DFT-PBE gives fluorite TiO2 (Fm-3m) a volume of 9.5 Å³ per atom. In the lab, TiO2 (P42/mnm) shows a volume of 10.39 Å³/atom (300 K, diffraction).

vdW-DF-cx gives InGa2SbBi2 (P3m1) (+0.75% biaxial strain in the (0001) plane) a volume of 34.1 Å³ per atom.

PET-MAD-S 1.6 (machine-learned potential) predicts that BaSrTi2O6 (Amm2) has a volume of 12.5 Å³ per atom.

GFN1-xTB (tight binding) predicts that BP (P63/mmc) has a volume of 15.7 Å³ per atom. In the lab, BP (F-43m) shows a volume of 11.68 Å³/atom (diffraction).

DFT-PBEsol gives Mg2SiO4 (Fd-3m) a volume of 9.4 Å³ per atom. In the lab, Mg2SiO4 (Fd-3m) shows a volume of 9.36 Å³/atom (diffraction).

vdW-DF-C09 gives AuAg2Br3 (Cmcm) a volume of 23.7 Å³ per atom.

DFT-PBE gives SrLaFe2O6 (P4/mmm) (spins ferromagnetic) a volume of 11.6 Å³ per atom.

GFN1-xTB (tight binding) predicts that face-centered cubic Ir has a volume of 15.2 Å³ per atom. When Ir (Fm-3m) is measured, the volume is 14.15 Å³/atom (diffraction).

GFN1-xTB (tight binding) gives PtS2 (P-3m1) (-0.8% biaxial strain in the (0001) plane) a volume of 16.1 Å³ per atom. Experiment gives unstrained PtS2 (P-3m1) a volume of 18.26 Å³/atom (diffraction).

DFT-r2SCAN predicts that Ba2PbTiO6 (Pmm2) (-1.2% uniaxial strain along [100]) has a volume of 14.4 Å³ per atom.

PW91 gives CrBiMoSb3 (Pm) (+1.2% uniaxial strain along [100]) (remark: doubtful) a volume of 25.6 Å³ per atom.

DFT-PBEsol gives TaN (P63/mmc) (-1.5% biaxial strain in the (0001) plane) a volume of 10.4 Å³ per atom. Experiment gives unstrained TaN (P63/mmc) a volume of 9.89 Å³/atom (diffraction).